First-principles data

| Crystal | Space group | Case | Method | Remark | Result | expt. |
|---|---|---|---|---|---|---|
| AuInO2 | P3m1 | - | GGA-PBE | - | heat of formation -0.42 eV per atom | - |
| SnSiO4 | P2 | - | MACE-MPA-0 (machine-learned potential) | - | bulk modulus B 25 GPa | - |
| CrF3 | R-3c | +3.6% biaxial strain in the (0001) plane | PBEsol+U | - | largest local magnetic moment (spin contribution) 2.859 μ_B | unstrained CrF3 (rhombohedral VF3 type, R-3c): ordered moment 3 μB (for Cr, neutron diffraction) |
| In2AlAs3 | P3m1 | - | PBE0 | - | calculated electronic band gap 1.37 eV | - |
| BeLu2P2S | P-6m2 | - | revTPSS | - | harmonic average of the effective mass of holes over crystal directions 0.386 m0 | - |
| Ba2LaNbO6 | C2/m | -1% biaxial strain in the (001) plane | RPBE | doubtful | harmonic average of the effective mass of holes over crystal directions 3.810 m0 | - |
| Ga5P4As | Imm2 | on the lattice of In5P4As | PBE+D3(BJ) | - | calculated electronic band gap 0.00 eV | unstrained Ga5P4As (alloy, F-43m): band gap 2.2 eV (300 K) |
| HfFe6Si6 | P6/mmm | - | r²SCAN | not the ground state | D(E) averaged from about 0.4 eV below to about 0.4 eV above EF 0.522 states/eV per atom; spin polarization P close to the Fermi level -8.95 %; largest local magnetic moment (spin contribution) 2.142 μ_B | - |
| TaCr5N6 | P-6m2 | +3% biaxial strain in the (0001) plane | GGA-PBE | - | mean atomic volume 9.0 Å³ per atom | - |
| K3ClI2 | P-3m1 | +1.2% biaxial strain in the (11-20) plane | MACE-MPA-0 (machine-learned potential) | - | total energy per atom referenced to zero strain 0.808 meV atom⁻¹; ⟨σ∥⟩ (tension positive) 0.259 GPa | - |
| In2NSb | R3m | +1.5% uniaxial strain along [11-20], other dimensions held | r²SCAN | doubtful | average Fermi velocity 4.819 10⁵ m/s | - |
| HfO2 | P42/nmc | -3% biaxial strain in the (110) plane | GGA-PBE | - | mean atomic volume 10.7 Å³ per atom | unstrained HfO2 (P21/c): volume 11.53 Å³/atom (diffraction) |